Relaxed structures from a DFT study of Au on Al's site in AlSb (F-43m)

They can include metastable forms and reference structures, such as a clean host or a free molecule. Learned potentials proposed many of the starting structures, and made any amorphous part.

A periodic cell (Al26AuSb27, atomic moments summing to 1 μB), relaxed in r2SCAN+rVV10:
54
Lattice="9.2372 0 -9.2372 0 9.2372 -9.2372 9.2372 9.2372 0" pbc="T T T"
Al 12.316 12.292 -18.442
Sb 10.845 10.733 -16.86
Sb 13.865 13.866 -16.937
Sb 16.926 16.96 -16.938
Al 9.244 6.194 -15.4
Al 9.271 12.294 -15.39
Al 15.4 12.326 -15.398
Sb 13.855 10.801 -13.855
Sb 16.942 13.865 -13.861
Sb 13.858 16.92 -13.853
Sb 10.787 7.694 -13.834
Sb 7.708 10.784 -13.84
Sb 10.776 13.867 -13.844
Al 6.168 6.155 -12.305
Al 9.242 9.235 -12.305
Al 6.165 12.326 -12.307
Al 12.314 12.326 -12.31
Sb 16.866 10.712 -10.85
Sb 10.768 4.572 -10.765
Sb 7.709 7.691 -10.765
Sb 13.832 7.69 -10.788
Sb 4.631 10.783 -10.764
Sb 10.773 10.79 -10.771
Sb 7.699 13.875 -10.775
Sb 13.852 13.863 -10.767
Sb 10.769 16.958 -10.789
Al 15.402 12.285 -9.253
Au 9.247 0.124 -9.228
Al 9.237 6.13 -9.237
Al 3.07 6.195 -9.227
Al 15.398 6.187 -9.245
Al 6.168 9.234 -9.232
Al 12.305 9.231 -9.241
Al 9.237 12.335 -9.238
Sb 7.711 4.572 -7.704
Sb 4.64 7.693 -7.687
Sb 10.768 7.685 -7.705
Sb 7.703 10.79 -7.702
Sb 13.838 10.779 -7.705
Sb 10.773 13.876 -7.699
Al 6.17 6.123 -6.172
Al 12.312 6.154 -6.163
Al 9.231 9.232 -6.17
Al 12.308 12.329 -6.165
Al 6.153 0.038 -6.148
Al 3.12 9.225 -6.117
Sb 4.618 4.606 -4.618
Sb 7.686 7.69 -4.642
Sb 10.769 10.779 -4.636
Al 3.087 0.036 -3.084
Al 3.064 6.123 -3.067
Al 9.23 6.184 -3.079
Al 6.111 9.215 -3.127
Al 9.218 12.287 -3.076

A periodic cell (Al26AuSb27, charge +2), relaxed in r2SCAN+rVV10 with forces of up to 0.15 eV/Å left:
54
Lattice="9.2372 0 -9.2372 0 9.2372 -9.2372 9.2372 9.2372 0" pbc="T T T"
Sb 13.848 13.85 -16.947
Sb 16.899 17 -16.94
Sb 10.859 10.623 -16.846
Al 9.253 6.228 -15.403
Al 9.256 12.259 -15.397
Sb 13.85 10.838 -13.859
Sb 10.764 13.853 -13.855
Sb 16.931 13.856 -13.871
Sb 13.843 16.883 -13.868
Sb 10.787 7.683 -13.813
Sb 7.703 10.769 -13.824
Al 6.167 6.158 -12.306
Al 9.237 9.227 -12.292
Al 12.286 12.332 -12.299
Sb 16.836 10.605 -10.883
Sb 10.746 4.531 -10.76
Sb 7.706 7.673 -10.768
Sb 13.786 7.677 -10.801
Sb 4.647 10.765 -10.771
Sb 10.756 10.786 -10.77
Sb 7.696 13.892 -10.775
Sb 13.847 13.851 -10.777
Sb 10.763 16.996 -10.821
Al 15.376 6.212 -9.274
Au 9.242 0.104 -9.236
Al 9.228 6.117 -9.246
Al 3.065 6.229 -9.219
Al 6.181 9.227 -9.237
Al 12.277 9.229 -9.249
Al 3.071 12.257 -9.228
Al 9.226 12.346 -9.246
Al 15.397 12.255 -9.244
Sb 7.72 4.532 -7.721
Sb 4.662 7.68 -7.69
Sb 10.749 7.674 -7.722
Sb 7.701 10.787 -7.717
Sb 13.806 10.77 -7.712
Sb 10.754 13.897 -7.719
Al 6.169 6.085 -6.191
Al 12.287 6.152 -6.186
Al 9.222 9.231 -6.195
Al 6.171 12.333 -6.188
Al 12.292 12.358 -6.183
Al 6.113 0.077 -6.123
Al 3.167 9.183 -6.072
Sb 7.667 7.68 -4.685
Sb 10.761 10.773 -4.671
Sb 4.613 4.594 -4.623
Al 6.05 9.168 -3.182
Al 3.109 0.076 -3.127
Al 6.167 3.106 -3.067
Al 3.046 6.085 -3.067
Al 9.196 6.208 -3.104
Al 9.219 12.259 -3.086

A periodic cell (Al26AuSb27, charge -2), relaxed in r2SCAN+rVV10:
54
Lattice="9.2372 0 -9.2372 0 9.2372 -9.2372 9.2372 9.2372 0" pbc="T T T"
Al 12.282 12.278 -18.444
Al 15.405 15.402 -18.427
Sb 10.747 10.755 -16.961
Sb 13.839 13.833 -16.959
Sb 16.928 16.941 -16.952
Al 12.274 9.274 -15.436
Al 9.265 12.278 -15.428
Al 15.369 12.307 -15.389
Al 12.312 15.356 -15.398
Al 18.411 15.41 -15.426
Al 15.397 18.413 -15.411
Sb 10.762 7.691 -13.885
Sb 13.841 10.738 -13.87
Sb 7.68 10.77 -13.876
Sb 10.75 13.833 -13.872
Sb 16.935 13.843 -13.866
Sb 13.847 16.911 -13.862
Al 12.304 6.174 -12.313
Al 9.229 9.23 -12.336
Al 15.408 9.271 -12.304
Al 6.16 12.313 -12.312
Al 12.32 12.306 -12.344
Al 18.423 12.292 -12.307
Al 9.281 15.401 -12.306
Al 15.385 15.365 -12.325
Al 12.297 18.411 -12.312
Sb 10.774 4.6 -10.789
Sb 7.689 7.686 -10.786
Sb 13.87 7.695 -10.773
Sb 4.596 10.77 -10.794
Sb 10.772 10.771 -10.786
Sb 16.922 10.77 -10.79
Sb 13.843 13.842 -10.777
Sb 7.694 13.873 -10.777
Sb 10.753 16.94 -10.782
Au 18.449 9.248 -9.26
Al 15.404 12.294 -9.289
Al 12.284 15.411 -9.3
Al 9.232 6.135 -9.243
Al 6.138 9.231 -9.246
Al 12.326 9.236 -9.235
Al 9.234 12.323 -9.239
Sb 7.685 4.6 -7.701
Sb 4.588 7.693 -7.712
Sb 10.776 7.684 -7.7
Sb 7.687 10.77 -7.7
Sb 13.869 10.78 -7.691
Sb 10.772 13.877 -7.703
Al 6.161 6.175 -6.171
Al 12.309 12.321 -6.166
Al 9.241 9.235 -6.148
Sb 4.618 4.631 -4.62
Sb 7.702 7.695 -4.605
Sb 10.784 10.78 -4.606

A periodic cell (Al26AuSb27, charge +1, atomic moments summing to 0.5 μB), relaxed in r2SCAN+rVV10 with forces of up to 0.14 eV/Å left:
54
Lattice="9.2372 0 -9.2372 0 9.2372 -9.2372 9.2372 9.2372 0" pbc="T T T"
Al 12.311 12.3 -18.442
Sb 16.946 16.937 -16.954
Sb 10.82 10.704 -16.881
Sb 13.857 13.862 -16.93
Al 9.255 6.192 -15.391
Al 9.273 12.304 -15.395
Al 15.399 12.327 -15.399
Sb 13.856 10.798 -13.855
Sb 10.783 13.865 -13.85
Sb 16.93 13.861 -13.857
Sb 13.857 16.936 -13.855
Sb 10.792 7.693 -13.833
Sb 7.719 10.782 -13.839
Al 6.165 6.172 -12.307
Al 9.246 9.234 -12.303
Al 12.313 12.327 -12.311
Al 18.454 12.301 -12.309
Sb 10.766 4.573 -10.76
Sb 7.709 7.692 -10.766
Sb 13.832 7.688 -10.79
Sb 16.888 10.687 -10.832
Sb 4.632 10.779 -10.754
Sb 10.775 10.786 -10.773
Sb 7.698 13.867 -10.776
Sb 13.857 13.858 -10.778
Sb 10.751 16.937 -10.771
Al 15.392 6.187 -9.255
Al 15.408 12.297 -9.251
Au 9.245 0.098 -9.229
Al 9.239 6.141 -9.236
Al 3.077 6.195 -9.216
Al 6.171 9.233 -9.228
Al 12.304 9.231 -9.246
Al 9.235 12.331 -9.238
Sb 7.716 4.574 -7.706
Sb 4.641 7.693 -7.683
Sb 10.769 7.69 -7.704
Sb 7.699 10.786 -7.698
Sb 13.839 10.776 -7.715
Sb 10.772 13.867 -7.701
Al 6.17 0.064 -6.163
Al 3.073 3.094 -6.163
Al 6.169 6.126 -6.172
Al 12.313 6.17 -6.162
Al 9.228 9.231 -6.17
Al 3.117 9.232 -6.119
Sb 4.618 4.606 -4.618
Sb 7.683 7.688 -4.642
Sb 10.758 10.778 -4.635
Al 3.072 0.063 -3.07
Al 6.163 3.091 -3.072
Al 3.066 6.126 -3.067
Al 9.221 6.184 -3.086
Al 6.114 9.221 -3.124

A periodic cell (Al63AuSb64, atomic moments summing to 1 μB), relaxed in r2SCAN+rVV10:
128
Lattice="-12.3163 0 12.3163 0 12.3163 12.3163 -12.3163 12.3163 0" pbc="T T T"
Al -3.073 0.024 3.075
Al -3.063 6.124 3.061
Al -9.244 6.174 3.073
Al -6.151 9.222 3.077
Al -12.314 9.268 3.077
Al -9.183 12.314 3.135
Sb -4.614 4.606 4.612
Sb -7.694 7.69 4.623
Sb -10.765 10.778 4.632
Sb -13.843 13.859 4.626
Al -3.081 9.221 6.145
Al -6.158 0.029 6.158
Al -6.159 6.141 6.157
Al -12.32 6.163 6.159
Al -15.386 9.248 6.166
Al -9.239 9.222 6.166
Al -12.309 12.315 6.167
Al -6.158 12.301 6.159
Al -15.384 15.402 6.164
Al -9.227 15.397 6.168
Sb -7.704 4.606 7.702
Sb -10.775 7.682 7.709
Sb -4.625 7.69 7.691
Sb -13.845 10.779 7.714
Sb -7.704 10.767 7.7
Sb -16.925 13.867 7.71
Sb -10.772 13.861 7.706
Sb -13.85 16.947 7.707
Al -9.243 0.024 9.242
Al -3.076 6.171 9.24
Al -18.468 9.249 9.247
Al -12.315 9.223 9.245
Al -6.171 9.221 9.236
Al -15.386 12.321 9.247
Al -9.239 12.31 9.24
Al -3.131 12.314 9.184
Al -12.311 15.402 9.242
Al -6.16 15.396 9.236
Al -9.242 18.488 9.243
Al -9.256 6.124 9.252
Al -18.471 15.402 9.25
Sb -10.789 4.568 10.79
Sb -13.852 7.68 10.781
Sb -7.713 7.681 10.773
Sb -16.919 10.779 10.788
Sb -10.78 10.769 10.78
Sb -4.635 10.777 10.761
Sb -20.009 13.858 10.79
Sb -13.848 13.866 10.785
Sb -7.706 13.862 10.774
Sb -16.926 16.947 10.782
Sb -10.782 16.95 10.782
Sb -13.856 20.035 10.775
Au -12.314 0.13 12.317
Al -12.317 6.129 12.316
Al -18.474 6.163 12.315
Al -6.155 6.166 12.316
Al -15.387 9.223 12.318
Al -9.245 9.223 12.316
Al -21.559 9.269 12.32
Al -3.071 9.273 12.307
Al -18.466 12.315 12.324
Al -12.315 12.314 12.317
Al -6.167 12.314 12.309
Al -15.391 15.403 12.321
Al -9.241 15.404 12.313
Al -12.316 18.499 12.317
Al -21.556 15.37 12.353
Sb -13.842 4.567 13.845
Sb -7.713 10.777 13.847
Sb -10.784 13.868 13.849
Sb -4.625 13.856 13.846
Sb -13.844 23.118 13.85
Sb -16.922 7.683 13.859
Sb -10.78 7.677 13.852
Sb -20.002 10.778 13.868
Sb -13.852 10.769 13.854
Sb -23.028 13.8 13.928
Sb -16.927 13.861 13.86
Sb -20 16.94 13.868
Sb -7.707 16.95 13.851
Sb -13.85 16.95 13.851
Sb -16.928 20.031 13.854
Sb -10.778 20.04 13.855
Al -12.316 9.222 15.387
Al -6.16 9.252 15.388
Al -15.393 12.309 15.393
Al -9.247 12.32 15.386
Al -24.596 15.372 15.398
Al -18.464 15.396 15.405
Al -12.32 15.404 15.392
Al -6.164 15.402 15.382
Al -21.545 18.478 15.403
Al -15.388 18.488 15.391
Sb -13.858 7.681 16.921
Sb -16.933 10.766 16.929
Sb -10.785 10.777 16.92
Sb -13.86 13.861 16.927
Sb -7.709 13.867 16.923
Sb -16.927 16.951 16.934
Sb -10.782 16.95 16.926
Sb -20.007 20.029 16.94
Sb -13.855 20.027 16.934
Sb -16.933 23.1 16.939
Sb -19.981 13.866 16.969
Sb -23.081 16.942 16.95
Al -12.315 6.167 18.478
Al -9.243 9.251 18.471
Al -12.324 12.314 18.465
Al -15.398 15.397 18.471
Al -9.251 15.402 18.467
Al -18.471 18.482 18.478
Sb -13.872 10.776 19.996
Sb -16.967 13.865 19.982
Sb -10.786 13.857 20.005
Sb -13.856 16.933 20.009
Sb -20.014 16.95 20.023
Sb -23.093 20.031 20.02
Sb -16.932 20.023 20.018
Sb -20.011 23.1 20.016
Al -12.325 9.271 21.557
Al -12.346 15.363 21.558
Al -15.396 18.468 21.552
Sb -13.918 13.797 23.025
Sb -16.937 16.933 23.093
Sb -20.016 20.026 23.094
Sb -23.103 23.117 23.101
Al -15.387 15.361 24.603

A periodic cell (Al63AuSb64, charge +2), relaxed in r2SCAN+rVV10:
128
Lattice="-12.3163 0 12.3163 0 12.3163 12.3163 -12.3163 12.3163 0" pbc="T T T"
Al -6.158 6.163 0.003
Al -3.112 0.063 3.112
Al -3.062 6.112 3.062
Al -9.246 6.184 3.07
Al -6.132 9.204 3.086
Al -12.295 9.303 3.078
Al -12.299 15.345 3.081
Al -9.136 12.283 3.18
Sb -4.615 4.6 4.615
Sb -7.692 7.684 4.623
Sb -10.753 10.771 4.664
Sb -13.845 13.852 4.653
Al -3.09 9.204 6.128
Al -6.158 0.047 6.158
Al -6.16 6.141 6.156
Al -12.314 6.165 6.156
Al -0.006 6.164 6.16
Al -9.229 9.204 6.184
Al -15.386 9.252 6.172
Al -12.303 12.314 6.188
Al -6.156 12.289 6.16
Al -15.39 15.414 6.177
Al -9.232 15.4 6.179
Sb -7.701 4.6 7.7
Sb -10.779 7.67 7.719
Sb -4.627 7.684 7.689
Sb -13.847 10.772 7.716
Sb -7.707 10.765 7.705
Sb -16.921 13.857 7.712
Sb -10.771 13.863 7.716
Sb -13.85 16.948 7.712
Al -3.174 12.289 9.143
Al -9.207 0.062 9.2
Al -15.39 6.15 9.242
Al -3.074 6.182 9.241
Al -12.314 9.223 9.25
Al -6.187 9.204 9.227
Al -18.462 9.254 9.247
Al -9.243 12.309 9.246
Al -18.457 15.414 9.242
Al -12.312 15.409 9.247
Al -6.174 15.4 9.237
Al -9.256 6.112 9.252
Al -15.381 12.319 9.251
Sb -10.796 4.545 10.793
Sb -13.848 7.673 10.784
Sb -7.722 7.669 10.779
Sb -16.916 10.772 10.786
Sb -10.782 10.767 10.783
Sb -4.666 10.773 10.752
Sb -19.982 13.851 10.785
Sb -13.848 13.865 10.784
Sb -7.713 13.864 10.774
Sb -16.92 16.948 10.782
Sb -10.781 16.957 10.781
Sb -13.851 20.05 10.78
Au -12.313 0.111 12.317
Al -12.315 6.126 12.317
Al -6.157 6.163 12.308
Al -15.382 9.223 12.318
Al -9.249 9.223 12.316
Al -21.559 9.305 12.338
Al -3.075 9.307 12.286
Al -18.445 12.314 12.328
Al -12.315 12.318 12.317
Al -6.186 12.315 12.306
Al -21.557 15.342 12.33
Al -3.074 15.342 12.299
Al -15.385 15.408 12.319
Al -9.246 15.409 12.313
Al -12.316 18.507 12.316
Sb -13.836 4.545 13.838
Sb -7.716 10.773 13.847
Sb -10.783 13.867 13.85
Sb -4.649 13.853 13.846
Sb -7.711 16.95 13.849
Sb -10.783 20.053 13.85
Sb -16.912 7.669 13.852
Sb -10.782 7.672 13.851
Sb -19.969 10.771 13.877
Sb -13.849 10.768 13.85
Sb -16.918 13.863 13.86
Sb -20.014 16.918 13.867
Sb -13.851 16.957 13.851
Sb -16.925 20.043 13.852
Sb -13.872 23.163 13.879
Sb -23.002 13.726 13.951
Al -12.317 9.223 15.383
Al -6.168 9.256 15.386
Al -15.388 12.31 15.388
Al -9.251 12.32 15.382
Al -18.453 15.4 15.399
Al -12.32 15.409 15.386
Al -6.177 15.415 15.388
Al -21.552 18.474 15.396
Al -15.383 18.504 15.385
Sb -13.853 7.669 16.912
Sb -16.928 10.765 16.924
Sb -10.785 10.773 16.917
Sb -13.861 13.864 16.918
Sb -7.711 13.857 16.92
Sb -23.081 16.921 16.938
Sb -16.927 16.962 16.93
Sb -10.783 16.951 16.92
Sb -20.012 20.02 16.934
Sb -13.852 20.041 16.927
Sb -16.944 23.085 16.947
Sb -19.964 13.88 16.985
Al -12.329 12.315 18.444
Al -9.245 9.255 18.462
Al -15.398 15.401 18.457
Al -9.244 15.415 18.453
Al -18.471 18.493 18.478
Sb -13.883 10.773 19.966
Sb -16.981 13.88 19.968
Sb -10.787 13.854 19.979
Sb -13.863 16.921 20.01
Sb -20.018 16.961 20.023
Sb -23.094 20.041 20.022
Sb -16.927 20.015 20.024
Sb -20.002 23.085 20.003
Al -12.345 9.303 21.551
Al -12.337 15.345 21.551
Al -21.563 18.504 21.567
Sb -13.937 13.731 23.005
Sb -16.933 16.917 23.086
Sb -20.021 20.042 23.097
Sb -23.074 23.162 23.07

A periodic cell (Al63AuSb64, charge -1, atomic moments summing to 0.5 μB), relaxed in r2SCAN+rVV10:
128
Lattice="-12.3163 0 12.3163 0 12.3163 12.3163 -12.3163 12.3163 0" pbc="T T T"
Al -6.167 9.24 3.078
Sb -4.612 4.608 4.614
Sb -7.696 7.686 4.622
Sb -10.767 10.777 4.603
Sb -13.836 13.857 4.594
Al -12.307 12.313 6.141
Al -15.386 15.376 6.144
Al -6.159 0.006 6.159
Al -6.157 6.143 6.158
Al -12.319 6.166 6.159
Al -15.392 9.249 6.155
Al -9.237 9.241 6.152
Al -3.077 9.237 6.166
Sb -7.704 4.611 7.704
Sb -10.768 7.699 7.7
Sb -4.618 7.683 7.697
Sb -13.849 10.787 7.697
Sb -7.687 10.774 7.694
Sb -16.938 13.858 7.702
Sb -10.769 13.855 7.688
Sb -13.854 16.922 7.688
Al -9.245 6.149 9.249
Al -15.4 6.174 9.233
Al -18.483 9.248 9.243
Al -12.313 9.239 9.237
Al -6.146 9.239 9.239
Al -15.394 12.317 9.241
Al -9.227 12.318 9.231
Al -12.307 15.392 9.233
Al -15.399 18.451 9.235
Al -12.314 21.543 9.242
Al -18.495 15.378 9.25
Sb -10.78 4.603 10.781
Sb -13.85 7.704 10.782
Sb -7.691 7.697 10.773
Sb -16.938 10.784 10.786
Sb -10.769 10.782 10.776
Sb -4.599 10.778 10.767
Sb -20.043 13.856 10.798
Sb -13.852 13.862 10.781
Sb -7.686 13.857 10.772
Sb -16.946 16.921 10.78
Sb -10.768 16.932 10.777
Sb -13.863 19.992 10.766
Au -12.317 0.074 12.314
Al -12.316 6.146 12.315
Al -18.475 6.167 12.313
Al -15.397 9.238 12.32
Al -9.231 9.236 12.316
Al -18.494 12.314 12.325
Al -12.313 12.316 12.32
Al -6.138 12.313 12.307
Al -15.399 15.392 12.326
Al -9.226 15.392 12.315
Al -18.469 18.479 12.32
Al -12.314 18.472 12.316
Al -15.38 21.55 12.314
Al -9.251 21.553 12.318
Al -21.569 15.4 12.366
Sb -13.851 4.602 13.85
Sb -10.782 7.702 13.85
Sb -7.692 10.785 13.849
Sb -4.591 13.857 13.834
Sb -13.805 23.045 13.812
Sb -16.934 7.697 13.864
Sb -20.031 10.778 13.866
Sb -13.859 10.783 13.863
Sb -23.081 13.86 13.878
Sb -16.945 13.855 13.863
Sb -10.771 13.86 13.86
Sb -13.854 16.933 13.864
Sb -7.683 16.929 13.855
Sb -20.006 16.958 13.859
Sb -16.935 20.021 13.851
Sb -10.769 19.995 13.866
Al -15.335 24.621 15.337
Al -15.386 6.145 15.385
Al -9.234 6.173 15.398
Al -12.318 9.236 15.399
Al -6.149 9.248 15.391
Al -15.404 12.318 15.406
Al -9.234 12.313 15.398
Al -21.557 12.358 15.395
Al -24.586 15.404 15.386
Al -18.481 15.406 15.402
Al -12.318 15.391 15.405
Al -6.139 15.38 15.382
Al -15.392 18.488 15.396
Al -9.234 18.456 15.399
Al -12.317 21.547 15.39
Sb -13.862 7.695 16.934
Sb -16.942 10.772 16.943
Sb -10.784 10.784 16.939
Sb -20.002 13.86 16.948
Sb -13.861 13.857 16.946
Sb -7.695 13.861 16.934
Sb -16.935 16.95 16.932
Sb -10.777 16.928 16.948
Sb -23.088 16.958 16.944
Sb -20.011 20.036 16.936
Sb -13.853 20.019 16.945
Sb -16.917 23.112 16.918
Al -12.315 6.161 18.475
Al -9.241 9.248 18.48
Al -18.474 12.33 18.475
Al -12.326 12.313 18.493
Al -21.546 15.406 18.47
Al -15.402 15.408 18.479
Al -9.247 15.381 18.49
Al -18.475 18.488 18.474
Sb -13.865 10.774 20.03
Sb -16.946 13.862 20.001
Sb -10.796 13.857 20.037
Sb -20.014 16.949 20.016
Sb -13.861 16.96 20.005
Sb -23.094 20.012 20.004
Sb -16.94 20.037 20.012
Sb -20.032 23.111 20.032
Al -18.468 15.407 21.547
Al -15.391 12.359 21.553
Al -12.363 15.405 21.56
Al -21.552 18.486 21.556
Al -21.615 24.622 21.611
Sb -13.868 13.863 23.069
Sb -16.943 16.959 23.089
Sb -20.012 20.022 23.101
Sb -23.144 23.044 23.135
Al -15.381 15.4 24.581

A periodic cell (Al63AuSb64, charge +1, atomic moments summing to 0.5 μB), relaxed in r2SCAN+rVV10:
128
Lattice="-12.3163 0 12.3163 0 12.3163 12.3163 -12.3163 12.3163 0" pbc="T T T"
Al -3.056 0.045 3.059
Al -3.069 6.129 3.068
Al -9.238 6.159 3.079
Al -6.147 9.216 3.082
Al -12.295 9.258 3.087
Al -9.179 12.312 3.139
Sb -4.616 4.601 4.614
Sb -7.695 7.683 4.621
Sb -10.756 10.772 4.641
Sb -13.833 13.856 4.629
Al -3.084 9.217 6.143
Al -6.158 0.037 6.159
Al -6.16 6.142 6.156
Al -12.318 6.165 6.157
Al -0.002 6.166 6.162
Al -9.233 9.215 6.171
Al -15.386 9.257 6.168
Al -12.301 12.314 6.171
Al -6.158 12.301 6.159
Al -15.387 15.401 6.163
Al -9.227 15.4 6.171
Sb -7.702 4.601 7.699
Sb -10.778 7.68 7.712
Sb -4.625 7.684 7.691
Sb -13.844 10.78 7.711
Sb -7.7 10.763 7.698
Sb -16.924 13.858 7.711
Sb -10.767 13.86 7.708
Sb -13.848 16.937 7.702
Al -9.249 6.129 9.247
Al -15.397 6.166 9.235
Al -3.084 6.157 9.233
Al -12.314 9.228 9.245
Al -6.171 9.218 9.232
Al -18.468 9.259 9.247
Al -15.383 12.319 9.249
Al -9.237 12.306 9.239
Al -18.472 15.4 9.247
Al -12.308 15.402 9.243
Al -6.165 15.398 9.232
Al -9.262 0.046 9.258
Sb -10.791 4.574 10.788
Sb -13.85 7.685 10.783
Sb -7.712 7.68 10.777
Sb -16.922 10.78 10.789
Sb -10.778 10.769 10.78
Sb -4.639 10.776 10.755
Sb -20.007 13.854 10.799
Sb -13.849 13.865 10.784
Sb -7.707 13.861 10.769
Sb -16.932 16.936 10.786
Sb -10.777 16.952 10.778
Sb -13.864 20.017 10.768
Au -12.318 0.111 12.314
Al -12.315 6.139 12.317
Al -18.474 6.163 12.316
Al -6.155 6.165 12.314
Al -15.387 9.229 12.319
Al -9.243 9.227 12.316
Al -21.553 9.262 12.339
Al -3.075 9.269 12.289
Al -18.463 12.314 12.332
Al -12.315 12.315 12.316
Al -6.17 12.315 12.302
Al -21.56 15.378 12.345
Al -15.39 15.401 12.324
Al -9.241 15.403 12.31
Al -12.316 18.495 12.316
Sb -13.843 4.574 13.844
Sb -7.709 10.779 13.845
Sb -10.783 13.866 13.848
Sb -4.624 13.855 13.833
Sb -7.701 16.939 13.848
Sb -13.829 23.086 13.847
Sb -16.921 7.68 13.854
Sb -10.779 7.683 13.853
Sb -19.994 10.773 13.875
Sb -13.851 10.77 13.853
Sb -23.033 13.788 13.925
Sb -16.925 13.859 13.865
Sb -20.007 16.936 13.871
Sb -13.854 16.951 13.855
Sb -16.932 20.035 13.858
Sb -10.773 20.021 13.861
Al -12.316 9.228 15.389
Al -6.161 9.262 15.389
Al -15.393 12.307 15.396
Al -9.248 12.32 15.383
Al -24.601 15.383 15.397
Al -18.463 15.399 15.404
Al -12.322 15.403 15.391
Al -6.162 15.4 15.383
Al -21.547 18.485 15.402
Al -15.39 18.494 15.392
Sb -13.855 7.679 16.92
Sb -16.935 10.763 16.931
Sb -10.786 10.78 16.923
Sb -13.864 13.862 16.925
Sb -7.708 13.858 16.922
Sb -23.078 16.94 16.947
Sb -10.785 16.941 16.93
Sb -16.931 16.955 16.935
Sb -20.009 20.031 16.939
Sb -13.86 20.029 16.94
Sb -16.919 23.102 16.928
Sb -19.979 13.867 16.97
Al -9.242 9.261 18.47
Al -12.331 12.315 18.461
Al -15.401 15.4 18.467
Al -9.249 15.4 18.468
Al -18.471 18.492 18.478
Sb -13.877 10.775 19.991
Sb -16.968 13.867 19.98
Sb -10.801 13.858 20.005
Sb -13.868 16.942 20.005
Sb -20.013 16.955 20.019
Sb -23.089 20.033 20.014
Sb -16.935 20.03 20.017
Sb -20.023 23.103 20.029
Al -12.343 9.264 21.55
Al -15.449 12.32 21.497
Al -12.353 15.384 21.553
Al -21.557 18.495 21.559
Sb -13.911 13.796 23.028
Sb -16.938 16.937 23.08
Sb -20.01 20.03 23.09
Sb -23.111 23.086 23.111
Al -15.388 15.378 24.599

A periodic cell (Al63AuSb64, atomic moments summing to 1 μB), relaxed in r2SCAN+rVV10 with forces of up to 0.13 eV/Å left:
128
Lattice="-12.3163 0 12.3163 0 12.3163 12.3163 -12.3163 12.3163 0" pbc="T T T"
Al -3.07 6.129 3.073
Al -6.151 9.216 3.078
Al -12.321 9.255 3.072
Al -9.232 12.31 3.086
Sb -4.616 4.601 4.617
Sb -7.696 7.685 4.622
Sb -10.772 10.771 4.629
Sb -13.843 13.849 4.618
Al -6.158 0.015 6.16
Al -6.158 6.138 6.157
Al -12.318 6.167 6.152
Al -9.239 9.22 6.165
Al -3.078 9.218 6.15
Al -15.396 9.255 6.162
Al -12.308 12.316 6.166
Al -6.158 12.296 6.158
Al -15.381 15.39 6.158
Al -9.236 15.401 6.171
Sb -7.699 4.601 7.7
Sb -10.777 7.683 7.708
Sb -4.624 7.686 7.693
Sb -13.847 10.779 7.709
Sb -7.701 10.766 7.703
Sb -16.926 13.861 7.703
Sb -10.775 13.859 7.709
Sb -13.853 16.944 7.699
Al -9.245 0.004 9.247
Al -9.242 6.132 9.245
Al -3.076 6.165 9.239
Al -12.318 9.226 9.244
Al -6.163 9.22 9.239
Al -18.478 9.256 9.242
Al -15.389 12.321 9.245
Al -9.242 12.308 9.242
Al -3.085 12.307 9.23
Al -18.469 15.392 9.246
Al -12.313 15.408 9.241
Al -6.174 15.396 9.236
Sb -10.78 4.591 10.782
Sb -13.854 7.679 10.779
Sb -7.704 7.683 10.779
Sb -16.925 10.779 10.786
Sb -10.78 10.767 10.781
Sb -4.626 10.771 10.774
Sb -20.009 13.854 10.785
Sb -13.85 13.866 10.782
Sb -7.71 13.855 10.778
Sb -16.933 16.945 10.78
Sb -10.778 16.953 10.778
Sb -13.859 20.031 10.776
Au -12.325 0.041 12.333
Al -12.315 6.135 12.318
Al -18.481 6.167 12.313
Al -15.39 9.226 12.315
Al -9.241 9.225 12.319
Al -21.566 9.263 12.318
Al -3.074 9.252 12.325
Al -18.469 12.316 12.324
Al -12.315 12.317 12.317
Al -6.165 12.313 12.311
Al -21.539 15.394 12.331
Al -15.392 15.406 12.319
Al -9.24 15.408 12.314
Al -3.084 15.384 12.3
Al -18.468 18.483 12.322
Al -12.317 18.495 12.315
Sb -4.616 13.842 13.847
Sb -13.849 4.587 13.851
Sb -16.924 7.681 13.856
Sb -10.778 7.681 13.856
Sb -20.003 10.772 13.865
Sb -13.851 10.767 13.852
Sb -7.706 10.773 13.852
Sb -23.062 13.877 13.871
Sb -16.924 13.858 13.857
Sb -10.779 13.867 13.852
Sb -20.001 16.948 13.867
Sb -7.696 16.942 13.854
Sb -13.856 16.952 13.854
Sb -16.939 20.03 13.861
Sb -10.777 20.03 13.858
Sb -13.856 23.094 13.854
Al -12.313 9.226 15.392
Al -6.155 9.256 15.402
Al -15.392 12.307 15.39
Al -9.241 12.32 15.388
Al -24.612 15.388 15.403
Al -18.462 15.4 15.395
Al -12.321 15.406 15.39
Al -6.155 15.388 15.382
Al -21.545 18.48 15.406
Al -15.392 18.494 15.393
Al -9.241 18.479 15.39
Al -15.382 24.623 15.388
Sb -13.854 7.682 16.926
Sb -16.931 10.764 16.93
Sb -10.777 10.776 16.925
Sb -20.006 13.866 16.943
Sb -13.855 13.854 16.923
Sb -7.7 13.859 16.926
Sb -23.082 16.945 16.949
Sb -10.781 16.942 16.932
Sb -16.933 16.952 16.934
Sb -20.013 20.033 16.942
Sb -13.858 20.031 16.94
Sb -16.937 23.109 16.944
Al -9.235 9.256 18.482
Al -12.319 12.313 18.466
Al -15.396 15.396 18.459
Al -9.244 15.391 18.468
Al -24.627 18.483 18.482
Al -18.472 18.491 18.478
Sb -13.861 10.771 20.002
Sb -16.942 13.864 20.007
Sb -10.782 13.851 20.008
Sb -13.869 16.945 19.996
Sb -20.017 16.955 20.019
Sb -23.093 20.033 20.016
Sb -16.937 20.033 20.019
Sb -20.01 23.112 20.015
Al -12.327 15.393 21.539
Al -12.316 9.258 21.563
Al -21.557 18.498 21.56
Al -15.405 18.474 21.55
Sb -13.869 13.87 23.064
Sb -16.953 16.939 23.085
Sb -20.017 20.036 23.098
Sb -23.098 23.111 23.093
